[RPBE] PmMg14SnBi9 [P-1], compare: mixture (remark: 4f levels left out): V0 (RPBE) = 32.87 Å³ per atom, E_form (GGA-RPBE) = -0.234 eV atom⁻¹
[DFT-r2SCAN] VRbF6 [#148], spin-paired calculation: V/N = 24 Å³ per atom
[r2SCANh] Nb2KRbO6 [#160]: calculated lowest direct bandgap = 3.74 eV, crystallographic density Dx = 5.10 g cm⁻³, signed distance to the hull of all other phases (positive above) = 20 meV atom⁻¹
[DFT-HSE06] Mo2Ta2O11 [#166]: calculated lowest direct bandgap = 4.06 eV
[DFT-r2SCAN] Fe36B11 [#6] (remark: the magnetic order is undecided): total magnetic moment per atom = 1.8 μB/atom
[DFT-PBE] Al2Fe9V3Si2 [#99]: V/N = 11 Å³ per atom
[DFT-r2SCAN] ReHfSr2O6 [#87]: E_form = -3.0 eV atom⁻¹
[DFT-r2SCAN] PtPdEu [#74]: crystallographic density Dx = 12.94 g cm⁻³, signed distance to the hull of all other phases (positive above) = -9 meV atom⁻¹, cohesive energy = 4.90 eV atom⁻¹, N(EF) = 0.85 per eV per atom
[DFT-r2SCAN] PtHgF6 [#166]: total magnetic moment per atom = 0.0 μB/atom
[r2SCAN+U] CoO [#5]: E_form = -1.2 eV atom⁻¹ [observed: CoO (Fm-3m): formation enthalpy -237.9 kJ/mol]
[r2SCAN+U, with Eu²⁺ and U = 5 eV] Eu2As2O7 [#12]: lowest empty 4f level in r2SCAN+U = 13.5 eV, r2SCAN+U energy of the highest occupied 4f state = 3.0 eV
[DFT-r2SCAN] Ba2TlSbO6 [#87]: calculated lowest direct bandgap = 0.84 eV
[DFT-r2SCAN] MnPdAs [P4/nmm]: crystallographic density Dx = 8.03 g cm⁻³, signed distance to the hull of all other phases (positive above) = 37 meV atom⁻¹, cohesive energy = 3.82 eV atom⁻¹, N(EF) = 0.29 per eV per atom
[r2SCAN+rVV10] MoFePb2O6 [#225]: V/N = 12 Å³ per atom
[DFT-r2SCAN] Mg2PdP [Fm-3m]: V/N = 16 Å³ per atom
[r2SCAN+rVV10] MgSiH2F8 [#2]: V/N = 11 Å³ per atom
[r2SCAN+rVV10] GaCs2SbBr6 [#225]: V/N = 36 Å³ per atom
[r2SCAN+U+rVV10] Ti2SeBr4 [#44]: crystallographic density Dx = 4.47 g cm⁻³, signed distance to the hull of all other phases (positive above) = 136 meV atom⁻¹
[r2SCAN+rVV10] Ga2HgO4 [#227]: shear modulus G = 49 GPa, elastic modulus = 134 GPa
[DFT-r2SCAN] Be4ZnO5 [#82]: total magnetic moment per atom = 0.0 μB/atom
[DFT-HSE06] TlLiO [#166]: calculated band gap = 1.9 eV
[DFT-HSE06] SiH3Cl [#36]: calculated lowest direct bandgap = 7.16 eV
[r2SCAN+rVV10] SrYbSi2P4 [C2]: E_form = -0.8 eV atom⁻¹
[DFT-HSE06] AcCsF4 [#166]: calculated lowest direct bandgap = 8.13 eV
[DFT-r2SCAN] CrBe2C2 [P63/mmc], no spin: crystallographic density Dx = 4.30 g cm⁻³, cohesive energy = 5.32 eV atom⁻¹, N(EF) = 0.13 per eV per atom
[DFT-PBE] MoEuN3 [#221]: total magnetic moment per atom = 1.2 μB/atom
[r2SCAN+U] NiK5Si2O8 [#9]: total magnetic moment per atom = 0.0 μB/atom
[DFT-PBE] NaBF4 [#9]: E_form = -2.9 eV atom⁻¹ [observed: NaBF4 (Cmcm): formation enthalpy -1844.7 kJ/mol, or -3.1865 eV/atom (298 K)]
[r2SCAN+rVV10] Lu2MgSe4 [Imma]: E_form = -1.9 eV atom⁻¹
[DFT-r2SCAN] Mn4KAsS3 [#65]: maximum local moment m_max = 3.92 μB, spontaneous magnetization = 0.00 T, FM stabilisation energy against the most favourable competing order = -455 meV per magnetic atom
[r2SCAN+U] FeVO3 [R3c]: crystallographic density Dx = 5.06 g cm⁻³, signed distance to the hull of all other phases (positive above) = 16 meV atom⁻¹
[DFT-r2SCAN] MnFe3B [Cmcm]: E_form = -0.1 eV atom⁻¹